Q: What does GFN1-xTB (tight binding) give for tistarite (titanium sesquioxide) (+0.5% isotropic strain within the (10$\bar{1}$0) plane)?
A: The average volume per atom is 9.5 Å³/atom.
Experiment gives unstrained Ti2O3 (R-3c) a volume of 10.44 Å³/atom (diffraction).

Q: What does PBEsol give for Ge$_{2}$ZrTiO$_{6}$ in I4mm, tetragonal (external pressure of 15 GPa)?
A: The average volume per atom is 11.6 Å³/atom.